First-principles data

Within PET-OMat-S+D3(BJ) (machine-learned potential), Zn₅S₂SeTe₂ (space group No. 44) is found to have a bulk modulus of 60 GPa.
Within SevenNet-l3i5 (machine-learned potential), Cd₈Rb₂As₃P₃ (space group No. 10) is found to have a bulk modulus of 30 GPa.
FeAl₃Co₄ (space group No. 229) was studied in PBE, where its bulk modulus equals 186 GPa.
wurtzite carborundum was studied in r2SCAN, where its bulk modulus equals 228 GPa. In experiments on SiC (zinc blende (3C, beta), F-43m), the bulk modulus is 225 GPa (quoted earlier experiment).
CrFe4B2Si (space group I4/mcm) was studied in PET-OMat-S (machine-learned potential), where its bulk modulus equals 199 GPa.
Within PET-OMat-S (machine-learned potential), Al₂Ga₂InSb₅ (space group No. 160) is found to have a bulk modulus of 43 GPa.
Al₄As₃P (space group No. 6) was studied in PBE, where its bulk modulus equals 64 GPa.
HfMoC (space group P3m1) was studied in PBE, where its bulk modulus equals 210 GPa.
Within PET-MAD-S 1.6+D3(BJ) (machine-learned potential), AlGa₂InSb₄ (space group No. 156) is found to have a bulk modulus of 49 GPa.
Cd₂Pb₃SeTe₄ (space group No. 166) was studied in MACE-MPA-0 (machine-learned potential), where its bulk modulus equals 42 GPa.
CdHg4Te5 (space group I-4m2) was studied in PBE, where its bulk modulus equals 34 GPa.
Hf2SnGeO8 (space group Immm) was studied in r2SCAN, where its bulk modulus equals 223 GPa.